First-principles data

MgAg2SnSe4 [I-4] | PET-MAD-S 1.6 (machine-learned potential) | formation energy per atom: -0.59 eV atom⁻¹
In2Al4As5P [#156] | DFT-r2SCAN | formation energy per atom: -0.52 eV atom⁻¹
ordered Cd0.5Hg0.5Se [#160] | DFT-r2SCAN | bulk modulus B0: 51 GPa
NaAu3HfTe4 [P-43m], +1.2% biaxial strain in the (001) plane | PET-MAD-S 1.6+D3(BJ) (machine-learned potential) | total energy per atom referenced to zero strain: 1.387 meV atom⁻¹ | direction-averaged in-plane stress σip (positive for tension): 0.625 GPa
MnHg3Se4 [#215], +0.5% (111) biaxial strain | DFT-PBEsol (remark: doubtful: the differences between the cells may be largely numerical noise or rounding) | orbital magnetic moment of the most magnetic element: 0.012 μ_B
dicalcium silicate [#11] | DFT-PBEsol (remark: doubtful) | harmonic mean of the directional hole effective masses: 2.637 m₀
B1 cadmium sulfide, +2.4% (111) biaxial strain | DFT-r2SCAN | volume per atom: 20.9 Å^3/atom; vs experiment: unstrained CdS (F-43m): volume = 24.81 Å³/atom (diffraction)
Mn3FePt4 [P4/mmm] | DFT-PBEsol (remark: not the ground state) | net spin moment: 1.97 μB/atom
Ti2PdRh5 [#139] | DFT-r2SCAN | computed VBM–CBM gap: 0.00 eV
Ba4CoNi3Ga8 [#8] | DFT-PBEsol | formation energy per atom: -0.42 eV atom⁻¹
WSn2S3Te2Se [#8] | r²SCAN+rVV10 (remark: doubtful: it includes the strain energy of another functional's geometry) | formation energy per atom: -0.30 eV atom⁻¹
Pb4Zn2Se5Te [P3m1] | DFT-HSE06 | computed VBM–CBM gap: 0.95 eV
6R-tantalum disulfide, strained +2.4% in shear between [11-20] and [0001] | rev-vdW-DF2 | electronic density of states near the Fermi level (within about 0.2 eV): 0.577 states/eV per atom | total energy per atom referenced to zero strain: 0.590 meV atom⁻¹ | shear stress component: 0.421 GPa
MnFe4Ni3 [C2] | DFT-HSE06 (remark: doubtful: it includes the strain energy of another functional's geometry) | formation energy per atom: -0.03 eV atom⁻¹
AgInTe2 [P3m1] | PET-OMAD-S (machine-learned potential) | volume per atom: 33.4 Å^3/atom; vs experiment: AgInTe2 (I-42d): volume = 33.02 Å³/atom (diffraction)
LaPdAl [Pnma] | PET-OMat-S (machine-learned potential) | GH: 23.52 GPa | modulus of elasticity (Hill average): 64.07 GPa | νH: 0.362 | longitudinal acoustic velocity (polycrystalline average): 4.005 km s⁻¹ | vt (polycrystal): 1.861 km s⁻¹ | Debye temperature (elastic): 222.0 K
NaAlSiO4 [#5] | DFT-HSE06 | formation energy per atom: -2.86 eV atom⁻¹; vs experiment: NaAlSiO4 (nepheline, P63): formation enthalpy = -2092.1 kJ/mol, or -3.0976 eV/atom (298.15 K)
Mn4CoPtNi4 [#83], +3% (001) biaxial strain | DFT-PBEsol (remark: not the ground state) | lattice constant a: 5.902 Å | lattice constant c: 3.425 Å | calculated density: 9.860 g/cm³ | mean nearest-neighbour distance: 2.466 Å | minimum first-shell coordination distance d_min of Co: 2.504 Å | longest Co–neighbour distance in the first coordination sphere: 2.509 Å
Cd3HgS2Se2 [#160] | DFT-r2SCAN | lattice constant a: 4.262 Å | lattice constant c: 41.75 Å | calculated density: 5.764 g/cm³ | mean nearest-neighbour distance: 2.592 Å
CaP2GeO6 [#148] | DFT-r2SCAN (remark: doubtful: the cell's symmetry or starting geometry may have kept it from a lower structure) | computed VBM–CBM gap: 0.00 eV
C5H5FAtN [#11] | HSE06+D3 (remark: doubtful) | harmonic mean of the directional hole effective masses: 2.067 m₀
LiZn2ScO4 [#121] | DFT-HSE06 | computed VBM–CBM gap: 4.29 eV
Fe3GaTl2 [#123] | DFT (LDA) (remark: doubtful) | electronic density of states near the Fermi level (within about 0.2 eV): 1.023 states/eV per atom | electron spin polarization in an energy window around EF: -61.88 %
TiNiSi3 [#65] | DFT-HSE06 | formation energy per atom: -0.44 eV atom⁻¹
TaW2S4Se2 [#156], +2.25% equibiaxial strain in (0001), other strain components zero | rMGGAC | computed VBM–CBM gap: 0.00 eV
MnFeGa [#62] | DFT-HSE06 (remark: doubtful) | formation energy per atom: -0.10 eV atom⁻¹
Al4SnSiTe2 [#82] | DFT-r2SCAN (remark: doubtful) | CBM effective mass: 0.36 m₀
AgAu2Pb [#36] | MACE-MPA-0 (machine-learned potential) | volume per atom: 21.8 Å^3/atom
Ni2Au3CuSn6 [#163] | DFT-r2SCAN | volume per atom: 19.9 Å^3/atom
Co6Al5Si [#65] | DFT-PBEsol | net spin moment: 0.10 μB/atom
CH3SnNO [#62] | r²SCAN+rVV10 | harmonic mean of the directional hole effective masses: 4.140 m₀
SrPt2As [I-42d] | BEEF-vdW (remark: doubtful: it includes the strain energy of another functional's geometry) | formation energy per atom: -0.67 eV atom⁻¹